Compound & Space group & Method & Shear modulus of a randomly oriented polycrystal [GPa] & Isotropic modulus of elasticity E [GPa] & Isotropic transverse contraction ratio & Elastic stiffness c11 [GPa] & Elastic stiffness c12 [GPa] & Elastic stiffness c13 [GPa] & expt. \\
\hline
LaRu4Sb12 & Im-3 & vdW-DF2 & 38.4 & 97.1 & 0.262 & 138 & 33.2 & 33.2 & C11 = 167.6 GPa (single crystal, 77 K, ultrasound) \\